Simulation summary

InGaPAs (space group Cm, No. 8), (010) face, film thickness 6.2 Å by DFT (PBE) -> surface formation energy 0.6 J m-2
B2CS, freestanding sheet by r2SCAN+rVV10 -> electron band mass 0.46 m_0
strontium calcium hydride SrCaH4 (space group Pmc21, No. 26) by BLYP+D3(BJ) -> electron band mass 0.69 m_0
tin germanide SnGe7 (space group P3m1, No. 156), neutral tin vacancy (VSn), 32-atom cell, Sn-rich growth conditions by DFT-LDA (remark: doubtful: it includes the strain energy of another functional's geometry) -> energy of formation 2.0 eV
LiCoF4 (space group P21/c), (010) surface, 9.6 Å film by r2SCAN meta-GGA (remark: not the ground state) -> ⟨dNN⟩ 1.860 angstrom, film thickness measured between the outermost atomic centers 8.998 angstrom, minimum distance between any two atoms 1.773 angstrom
RhAl3 (space group Pm-3m), neutral Al vacancy, 32-atom cell by DFT (PBEsol) -> density of states within about 0.4 eV of the Fermi energy 0.294 states/eV per atom
wurtzite SiGe (space group P63mc, No. 186), (10-10) face, film thickness: 6.8 Å, termination: H by DFT (PBEsol) -> calculated min. direct gap 0.993 eV
Li2BaMgP2O8 (space group P-3) by DFT (PBEsol) -> electron band mass 0.48 m_0
orthorhombic iridium monosilicide by DFT (PBE) -> mean atomic volume 14 Å³/atom; vs expt.: volume 13.99 Å³/atom (diffraction)
tetragonal SiS2 (space group I-42d) by DFT (PBE) -> cell length a 5.640 angstrom, cell parameter along the c axis 8.717 angstrom, mass per unit volume 2.209 g/cm^3, ⟨dNN⟩ 2.152 angstrom, mean S–neighbor distance (2 nearest neighbors) 2.152 angstrom; vs expt.: a = 5.42, c = 8.718 Å (X-ray diffraction); SiS2 (orthorhombic, Ibam): density 2.04 g/cm³
sodium arsenide (space group P63/mmc, No. 194), neutral hydrogen in an interstitial position (H_i), 24-atom cell, Na-rich growth conditions by DFT (PBEsol) -> energy of formation 0.9 eV
InGa5P3SbAs2 (space group Pm, No. 6) by PET-OMat-S (machine-learned potential) -> bulk modulus B0 60 GPa
hafnium tantalum carbide HfTa2C3 (space group Immm, No. 71), (001) face, film thickness 19.2 Å by DFT (PBE) -> E_vac − EF 4.2 eV
YTaO4 (space group I-4m2) by DFT (PBE) (remark: without LO-TO splitting) -> highest phonon wavenumber at q = 0 (without LO–TO splitting) 690 1/cm; vs expt.: YTaO4 (M fergusonite (monoclinic)): highest zone-centre phonon 825 cm⁻¹ (Raman-active modes only, Raman spectroscopy)
α-gadolinium dicarbide, (110) face, film thickness 10.4 Å by DFT (PBEsol) (remark: not the ground state) -> density of states within about 0.2 eV of the Fermi energy 0.404 states/eV per atom, spin polarization near EF -31.05 %, largest local spin magnetic moment μ_spin 6.748 μB
CuPt-ordered In2SbAs, (11-20) face, film thickness 8.9 Å by WC -> surface formation energy 0.4 J m-2